Simulation summary

formula & symmetry & case & measured & theory & result \\
\hline
ScY6GaN8 & P3m1 & - & - & mBEEF & E_onset (α = 10 μm⁻¹) 2.782 eV; 589 nm reflectivity 21.81 %; 589 nm refractive index 2.724; k (589 nm) 0.262; 193 nm refractive index 2.308; k (193 nm) 1.303 \\
NaBaLaBr6 & P3 & +0.5% equibiaxial strain in (0001) & - & M08-HX & calculated bandgap energy 7.2 eV \\
γ-glycine (C2H5NO2) & P31 & at 1 GPa & C2H5NO2 (P31) at ambient pressure: volume 7.71 Å³/atom (100 K, diffraction) & HSE06+D3 & mean atomic volume 7 Å³ per atom \\
Cs2TlRhCl6 & Fm-3m & - & - & revM06 & calculated direct band gap 4.518 eV \\